DFT results

Task: estimate the HISS result for PbCdSn2Se4 (P2/m) (+1.6% biaxial strain in the (001) plane) (remark: doubtful: the cells may be in different spin or electronic states, so their differences needn't come from the stated change).
Answer: strain energy 1.544 meV/atom and average in-plane stress (tensile positive) 0.666 GPa

Q: What does OFR2 give for MgYZn₂Pb (I-4m2, no. 119)?
A: The average volume per atom is 21.0 A^3/atom.

Q: What does EAM (force field) give for TiMo₂Al₉ (Fmmm, no. 69) (remark: doubtful: it relaxed to a cell whose proportions differ from the given one's by over 8%)?
A: The lowest ω_opt(Γ) (< 0 if imaginary) is 51.16 cm⁻¹.

Task: estimate the PBEsol result for ordered Ga₀.₅Al₀.₅N (Pmmn, no. 59) (-3% biaxial strain in (100), no Poisson relaxation).
Answer: calculated min. direct gap 2.554 eV

Q: What does r2SCAN give for TaPd₂ (I4/mmm, no. 139)?
A: The crystallographic density D_x is 13.81 g/cc, the average nearest-neighbor distance ⟨d_NN⟩ is 2.738 Å, the unit cell dimension a is 3.355 Å, the c-axis lattice parameter is 8.413 Å and the average nearest-neighbor distance at the 14-coordinate Ta site is 2.929 Å.

Task: estimate the HSE06 result for Ba₂Pt₃ (P-3m1, no. 164).
Answer: E_form -0.68 eV atom⁻¹

Task: estimate the PBEsol result for V₅Cu (Cmmm, no. 65).
Answer: E_form 0.07 eV atom⁻¹

Task: estimate the SevenNet-l3i5 (machine-learned potential) result for TiAu₄ (I4/m, no. 87).
Answer: E_form -0.29 eV atom⁻¹

Task: estimate the rev-vdW-DF2 result for Zr₃C₂ (R-3m, no. 166) (constrained to the Ta₃C₂ lattice).
Answer: near-Fermi-level density of states (DOS, window half-width ≈ 0.2 eV) 0.430 states/eV per atom

Q: What does SevenNet-0 (machine-learned potential) give for Hf3ZrNi2Ga6 (R3m)?
A: The polycrystalline shear wave velocity is 2.262 km s⁻¹ and the Debye temperature from elastic wave velocities is 299.8 K.

Task: estimate the r2SCAN result for InB₂NSb₂ (Cm, no. 8) (remark: without LO-TO splitting).
Answer: maximum zone-center phonon frequency (no LO-TO splitting) 943 cm⁻¹

Task: estimate the PBEsol+DMFT result for ZrTiSb₂O (C2/m, no. 12).
Answer: largest screened d-shell local moment in the paramagnetic phase 0.257 μB, maximum instantaneous local moment of a d shell 1.552 μB and effective mass enhancement 1.275

Q: What does r2SCAN give for Cd₆SSe₂Te₃ (Pm, no. 6)?
A: The E_form is -0.66 eV atom⁻¹.

Q: What does HISS+SOC give for Cu₃PtGa₄ (P4/mmm, no. 123) (constrained to the Ir₃PtGa₄ lattice)?
A: The calculated bandgap energy is 0.00 eV.

Q: What does PET-OMat-S (machine-learned potential) give for SrMg₂PAs (P3m1, no. 156)?
A: The E_form is -0.96 eV atom⁻¹.

Task: estimate the rSCAN result for Ta₆CN₅ (P-31m, no. 162).
Answer: E_form -1.19 eV atom⁻¹

Task: estimate the r2SCAN result for Ag₃AlGa₂O₆ (C2/m, no. 12).
Answer: unit cell dimension a 5.109 Å, unit-cell edge length b 8.849 Å, c-axis lattice parameter 6.412 Å, crystallographic density D_x 6.965 g/cc, average nearest-neighbor distance ⟨d_NN⟩ 1.980 Å and lattice parameter β (conventional cell) 105.4 degrees

Task: estimate the HSE06 result for HfScCu (I4mm, no. 107) (remark: doubtful: it includes the strain energy of another functional's geometry).
Answer: E_form -0.06 eV atom⁻¹

Q: What does PBEsol give for Ba₃BeN₂S (P4/mmm, no. 123)?
A: The lowest ω_opt(Γ) (< 0 if imaginary) is -133.2 cm⁻¹.

Q: What does PBEsol give for TaMoInC (P-6m2, no. 187)?
A: The lowest ω_opt(Γ) (< 0 if imaginary) is 59.23 cm⁻¹, the phonon resistivity ρ_ph perpendicular to c at room temperature is 22.99 uOhm cm, the ρ_c (phonon-limited, 300 K) is 129.0 uOhm cm, the λ_ep is 0.528 and the electron mean free path λ (300 K) is 4.429 nm.

Task: estimate the PBEsol result for Mg₃CdZn₂S₆ (P3m1, no. 156).
Answer: electron band mass 0.21 m₀

Task: estimate the HISS result for Ba₃SrTa₂O₉ (P-3m1, no. 164) ((10-10) biaxial strain, ε = +1.2%).
Answer: calculated min. direct gap 5.870 eV, strain energy 2.601 meV/atom and average in-plane stress (tensile positive) 2.222 GPa

Task: estimate the OFR2 result for ordered CaCuSb₀.₂₅As₀.₇₅ (I4mm, no. 107).
Answer: near-Fermi-level density of states (DOS, window half-width ≈ 0.4 eV) 0.107 states/eV per atom

Task: estimate the LDA result for ordered Sc₀.₄In₀.₂Al₀.₄N (C2/m, no. 12).
Answer: calculated bandgap energy 1.69 eV

Q: What does MACE-MPA-0 (machine-learned potential) give for CrPt₂Pd (P4/mmm, no. 123)?
A: The elastic constant C44 is 120.2 GPa, the ν (Hill average) is 0.307, the longitudinal wave speed c_L in a polycrystal is 4.772 km s⁻¹, the polycrystalline shear wave velocity is 2.516 km s⁻¹ and the Debye temperature from elastic wave velocities is 339.0 K.

Q: What does HSE06 give for BaN2 (C2/c)?
A: The average volume per atom is 18.5 A^3/atom.
As measured, it has a volume of 18.39 Å³/atom (295 K, diffraction).

Task: estimate the r2SCAN result for MoGe (Cmcm, no. 63).
Answer: λ_ep 0.394 and electron mean free path λ (300 K) 5.347 nm

Task: estimate the r2SCAN result for Mn₂IrIn (F-43m, no. 216) (remark: not the ground state).
Answer: E_form -0.25 eV atom⁻¹

Q: What does HSEsol give for AgCu₈ (I4/mmm, no. 139) ((001) biaxial strain, ε = +2.4%)?
A: The average in-plane stress (tensile positive) is 1.164 GPa.

Task: estimate the PBEsol result for Cs₂AuCl (Cmcm, no. 63) (remark: without LO-TO splitting).
Answer: maximum zone-center phonon frequency (no LO-TO splitting) 131 cm⁻¹

Task: estimate the HSE12s result for ZrTiPbO2 (Cmcm) (remark: doubtful: the cell isn't fully relaxed).
Answer: calculated bandgap energy 0.00 eV

Q: What does r2SCAN give for Fe2Si (P-3m1) (+1% biaxial strain in the (0001) plane)?
A: The near-Fermi-level density of states (DOS, window half-width ≈ 0.2 eV) is 0.708 states/eV per atom, the spin polarization P close to the Fermi level is -27.95 % and the maximum site-projected spin moment is 2.709 μB.